Calculated properties

When HfZrTiN3 [Imm2] is calculated with GGA-PBEsol, the lattice constant a is 3.136 Å, the lattice constant b is 4.444 Å, the lattice constant c is 9.399 Å, the density is 9.118 g/cm³, the mean distance to the nearest neighbour is 2.188 Å and the shortest distance between two atoms is 2.175 Å.
We ran GGA-PBEsol on an aluminum atom occupying an iron lattice site in rhombohedral NiFeAs₄ [R-3m, no. 166] (1/4 substitution) and found that its lattice constant a is 4.108 Å, its lattice constant c is 19.95 Å, its mean distance from the doped site to its 8 nearest neighbours is 2.638 Å and its change in volume per atom is 3.759 %.
When hexagonal MoW₂N₃ [P-6m2, no. 187] is calculated with GGA-PBEsol, the lattice constant a is 2.848 Å, the lattice constant c is 8.596 Å, the density is 13.91 g/cm³, the mean distance to the nearest neighbour is 2.161 Å and the shortest distance between two atoms is 2.141 Å.
We ran GGA-PBEsol on an arsenic atom occupying a carbon lattice site (site 3 of 5) in 15R-silicon carbide (1/20 substitution) and found that its lattice constant a is 3.117 Å, its lattice constant c is 38.28 Å, its mean distance from the doped site to its 4 nearest neighbours is 2.221 Å and its change in volume per atom is 3.719 %.
When B2 MnNi is calculated with GGA-PBEsol, the lattice constant a is 2.869 Å, the density is 7.993 g/cm³, the mean distance to the nearest neighbour is 2.484 Å and the mean distance from Mn to its 8 nearest neighbours is 2.484 Å. In experiments on it, a = 2.97 Å (β, cubic, powder, precipitate isolated from aged Fe-Ni-Mn martensite, X-ray diffraction).
When hexagonal AgCaP [P-62m, no. 189] is calculated with GGA-PBE, the lattice constant a is 7.067 Å and the lattice constant c is 4.202 Å. Measurements on it find a = 7.043, c = 4.161 Å (hexagonal ordered-Fe2P type, 300 K, powder XRD).
When a copper atom occupying a magnesium lattice site (site 1 of 3) in rhombohedral Mg₃PbSe₂Te₂ [R3m, no. 160] (1/12 substitution) is calculated with GGA-PBE, the lattice constant a is 4.129 Å, the lattice constant c is 41.62 Å, the mean distance from the doped site to its 6 nearest neighbours is 2.819 Å and the change in volume per atom is -1.072 %.
When W2Mo [P-3m1] is calculated with GGA-PBEsol, the lattice constant a is 4.451 Å and the lattice constant c is 2.724 Å.
When orthorhombic FeMnP₂ [Pmn2₁, no. 31] is calculated with GGA-PBEsol, the lattice constant a is 2.948 Å, the lattice constant b is 5.178 Å and the lattice constant c is 5.774 Å.
When a platinum atom occupying a ruthenium lattice site in rhombohedral FeRuBi₂O₆ [R3, no. 146] (1/4 substitution) is calculated with GGA-PBE (remark: not the ground state), the lattice constant a is 5.673 Å, the lattice constant c is 13.91 Å, the mean distance from the doped site to its 6 nearest neighbours is 2.063 Å and the change in volume per atom is 0.742 %.
When W substituting for Mn in MnFe2Al [I4/mmm] (1 in 8) is calculated with GGA-PBEsol, the lattice constant a is 3.974 Å, the lattice constant c is 5.633 Å, the mean distance from the doped site to its 8 nearest neighbours is 2.459 Å and the change in volume per atom is 1.548 %.
We ran GGA-PBE on Cl substituting for S (site 2 of 4) in 8H-ZnS [P63mc] (1 in 24) and found that its lattice constant a is 3.866 Å, its lattice constant c is 25.32 Å, its mean distance from the doped site to its 4 nearest neighbours is 2.584 Å and its change in volume per atom is 1.742 %.
When trigonal NiCoFe [P3m1, no. 156] is calculated with GGA-PBEsol, the lattice constant a is 2.461 Å, the lattice constant c is 6.100 Å, the density is 9.006 g/cm³, the mean distance to the nearest neighbour is 2.461 Å and the shortest distance between two atoms is 2.461 Å.
We ran GGA-PBE on Zr3RuW2Si3 [Amm2] and found that its lattice constant a is 3.479 Å, its lattice constant b is 12.22 Å, its lattice constant c is 7.007 Å, its density is 9.215 g/cm³, its mean distance to the nearest neighbour is 2.608 Å and its shortest distance between two atoms is 2.456 Å.
When monoclinic VHfS₄ [P2/c, no. 13] is calculated with PBE+D3(BJ), the lattice constant a is 5.622 Å, the lattice constant b is 6.847 Å, the lattice constant c is 5.884 Å, the density is 5.245 g/cm³, the mean distance to the nearest neighbour is 2.398 Å and the β of the conventional cell is 90.56 °.
When Nb3CN2 [I4/mmm] is calculated with GGA-PBEsol, the lattice constant a is 3.113 Å and the lattice constant c is 13.22 Å.
When Ti substituting for Y in LiYS2 [R-3m] (14.3% Ti) is calculated with GGA-PBE, the lattice constant a is 3.861 Å, the lattice constant c is 18.49 Å, the mean distance from the doped site to its 6 nearest neighbours is 2.551 Å and the change in volume per atom is -2.525 %.
We ran GGA-PBEsol on Sn substituting for Ga in InGaAlP3 [C2221] (1 in 4) and found that its lattice constant a is 5.662 Å, its lattice constant b is 16.81 Å, its lattice constant c is 5.647 Å, its mean distance from the doped site to its 4 nearest neighbours is 2.563 Å and its change in volume per atom is 2.372 %.
We ran GGA-PBEsol on orthorhombic Cu₂SrSb₂ [Cmme, no. 67] and found that its lattice constant a is 6.394 Å, its lattice constant b is 6.411 Å and its lattice constant c is 10.66 Å.
We ran GGA-PBE on orthorhombic Sn₄Pt [Ccce, no. 68] and found that its lattice constant a is 6.538 Å, its lattice constant b is 11.59 Å, its lattice constant c is 6.532 Å, its density is 8.994 g/cm³, its mean distance to the nearest neighbour is 2.832 Å and its shortest distance between two atoms is 2.832 Å. In experiments on it, a = 6.418, b = 11.366, c = 6.384 Å (orthorhombic Sn4Pt, Ccce setting, diffraction refinement, on the paper's own axes).
We ran r2SCAN meta-GGA on nitratine (NaNO3) [R-3c] and found that its lattice constant a is 5.067 Å and its lattice constant c is 16.24 Å. When it is measured, a = 5.06, c = 16.81 Å (nitratine, calcite type).
When P substituting for O (4-fold site) in SrNbO3 [C2/m] (1 in 18) is calculated with DFT-LDA, the lattice constant a is 7.952 Å, the lattice constant b is 8.307 Å, the lattice constant c is 3.978 Å, the mean distance from the doped site to its 2 nearest neighbours is 2.258 Å and the change in volume per atom is 4.621 %.
We ran GGA-PBEsol on rhombohedral zinc silicon nitride [R-3m, no. 166] and found that its lattice constant a is 2.821 Å and its lattice constant c is 14.90 Å.
We ran GGA-PBE on a molybdenum atom occupying a tungsten lattice site in D019 Co₃W [P6₃/mmc, no. 194] (1/6 substitution) and found that its lattice constant a is 5.105 Å, its lattice constant c is 4.092 Å, its mean distance from the doped site to its 12 nearest neighbours is 2.547 Å and its change in volume per atom is -0.103 %.
We ran GGA-PBEsol on a molybdenum atom occupying a hafnium lattice site (next to 3 C and 3 N) in rhombohedral Hf₂CN [R-3m, no. 166] (biaxial ε_∥ = -0.5% in (0001) ({111} in cubic indices), 1/16 substitution) and found that its lattice constant a is 3.206 Å, its lattice constant c is 31.39 Å, its mean distance from the doped site to its 6 nearest neighbours is 2.270 Å and its change in volume per atom is -0.552 %.
When cubic ScMg₄Na [F-43m, no. 216] is calculated with GGA-PBEsol, the lattice constant a is 8.399 Å.
We ran GGA-PBEsol on a lead atom occupying an aluminum lattice site (site 2 of 2) in trigonal AlIn₂N₃ [P3m1, no. 156] (1/6 substitution) and found that its lattice constant a is 3.436 Å, its lattice constant c is 16.65 Å, its mean distance from the doped site to its 4 nearest neighbours is 2.365 Å and its change in volume per atom is 2.963 %.
We ran GGA-PBE on delta-ZrH2 [Fm-3m] and found that its lattice constant a is 4.801 Å, its density is 5.597 g/cm³, its mean distance to the nearest neighbour is 2.079 Å and its mean distance from H to its 4 nearest neighbours is 2.079 Å. Experimentally, ZrH2 (I4/mmm) has a density of 5.6 g/cm³ (298 K).
We ran GGA-PBEsol on a hafnium atom occupying a titanium lattice site in B11 AgTi [P4/nmm, no. 129] (25% Hf-doped) and found that its lattice constant a is 2.925 Å, its lattice constant c is 8.048 Å, its mean distance from the doped site to its 12 nearest neighbours is 2.906 Å and its change in volume per atom is 3.823 %.
We ran GGA-PBEsol on a tin atom occupying a gallium lattice site in trigonal AlGaNP [P3m1, no. 156] (1/9 substitution) and found that its lattice constant a is 3.475 Å, its lattice constant c is 5.858 Å, its mean distance from the doped site to its nearest neighbour is 2.152 Å and its change in volume per atom is 1.928 %.
We ran GGA-PBE on orthorhombic SnHfO₄ [Cmmm, no. 65] (+1.6% (100) epitaxial strain, {110} in tetragonal indexing) and found that its lattice constant a is 6.809 Å, its lattice constant b is 7.008 Å and its lattice constant c is 3.274 Å.
When Bi substituting for Ge (site 2 of 15) in SiGe15 [P3m1] (6.67% Bi) is calculated with GGA-PBEsol, the lattice constant a is 4.039 Å, the lattice constant c is 27.14 Å, the mean distance from the doped site to its 4 nearest neighbours is 2.754 Å and the change in volume per atom is 5.364 %.